Calculated properties

Formula & Space group & System & Method & Remark & Result & experiment \\
\hline
monoclinic HfWO$_{5}$ & C2/m & under uniaxial strain of +1% in the [001] direction & AM05 & doubtful & m$_{e}$* 1.33 m0 & - \\
tetragonal AgNaIn$_{2}$S$_{4}$ & I$\bar{4}$2m & - & evGW@r²SCAN & - & calculated band gap 2.42 eV & - \\
tetragonal Zr$_{3}$VCN$_{3}$ & P4/mmm & - & r²SCAN+SOC & not the ground state & density of states within about 0.2 eV of the Fermi energy 0.340 states/eV per atom; max. atomic spin moment m$_{s}$ 1.816 μB; maximum absolute m$_{orb}$ over all atomic sites 0.028 μB & - \\
cubic tungsten & Im$\bar{3}$m & - & vdW-DF2 & - & B$_{0}$ 268 GPa & bulk modulus = 308 GPa (bcc, earlier compression experiment) \\
orthorhombic germane & P2$_{1}$2$_{1}$2$_{1}$ & - & r²SCAN+rVV10 & - & median optical transition energy E$_{med}$ 8.730 eV & - \\
YCr2Ge2 & I4/mmm & - & AM05 & - & calculated band gap 0.00 eV & - \\
orthorhombic Ir$_{3}$Rh$_{3}$Al$_{2}$ & Pmmm & - & HSE06 & - & lowest zone-centre optic mode frequency (negative when imaginary) 71.70 1/cm & - \\
rhombohedral TiSnPtSe$_{6}$ & R3 & - & rev-vdW-DF2 & - & atomic volume 23.6 A^3/atom & - \\
tetragonal YPdAl$_{5}$ & P4/mmm & under uniaxial strain of +1% in the [100] direction & rVV10 & - & density of states within about 0.2 eV of the Fermi energy 0.317 states/eV per atom; strain energy 0.831 meV per atom; uniaxial stress σ (positive in tension) 1.503 GPa & - \\
monoclinic Ti$_{3}$SnO$_{8}$ & P2 & under uniaxial strain of -0.75% in the [100] direction & GFN1-xTB (tight binding) & - & m$_{e}$* 2.47 m0 & - \\
rhombohedral Sc$_{4}$AuAg$_{2}$In & R$\bar{3}$m & - & PET-OMAD-S (machine-learned potential) & - & B$_{0}$ 88 GPa & - \\
trigonal K$_{2}$PtC$_{6}$N$_{6}$ & P$\bar{3}$1m & - & GW (G0W0 from HSE06) & - & calculated direct band gap 9.759 eV & - \\
tetragonal Cs$_{2}$RhI$_{5}$ & P4/mmm & - & PBEsol & - & heat of formation -1.06 eV/atom & - \\
Ba2CdN2 & I4/mmm & -0.5% uniaxial strain along [110] & PBEsol & - & calculated direct band gap 0.313 eV & - \\
monoclinic BaO$_{6}$Br$_{2}$ & C2/c & - & HSE06 & doubtful & orientationally averaged effective hole mass (harmonic average) 3.771 m0 & - \\
trigonal Ti$_{2}$Ni$_{4}$ZnAl & P$\bar{3}$m1 & - & optB88-vdW & - & calculated band gap 0.00 eV & - \\
tetragonal K$_{2}$BaIrO$_{4}$ & I$\bar{4}$m2 & -1% (001) biaxial strain & r2SCAN & - & net spin moment 0.00 μ_B/atom & - \\
orthorhombic chlorotrifluoromethane & Cmc2$_{1}$ & at 3 GPa & HSE06+D3 & doubtful: two programs disagree under rVV10 & shortest center-to-vertex distance in the C coordination polyhedron 1.331 Å; longest C bond length in the first coordination shell 1.332 Å; volume change -19.74 % & - \\
Lu3PdNi2 & P4/mmm & -2% biaxial strain in the (100) plane & MACE-MPA-0 (machine-learned potential) & - & atomic volume 18.5 A^3/atom & - \\
trigonal PbHg$_{5}$S$_{4}$Se$_{2}$ & P3m1 & - & PBEsol & - & heat of formation -0.22 eV/atom & - \\
In6As5Sb & P3m1 & - & r2SCAN & - & density ρ 5.539 g/cm^3; mean NN distance 2.657 Å; a-axis lattice constant 4.373 Å; unit cell dimension c 21.45 Å; average nearest-neighbor distance at the 4-coordinate In site 2.681 Å & - \\
FeRuO4 & Imm2 & - & r2SCAN & doubtful: the cell isn't fully relaxed & heat of formation -1.30 eV/atom & - \\
tetragonal Sc$_{2}$Pd$_{9}$Ga & P4/mmm & - & PBEsol & without LO-TO splitting & maximum zone-center phonon frequency (no LO-TO splitting) 223 1/cm & - \\
orthorhombic MgPb$_{3}$Se$_{2}$Te$_{2}$ & Cmm2 & - & TASK & doubtful & refractive index at a wavelength of 193 nm 1.010 & - \\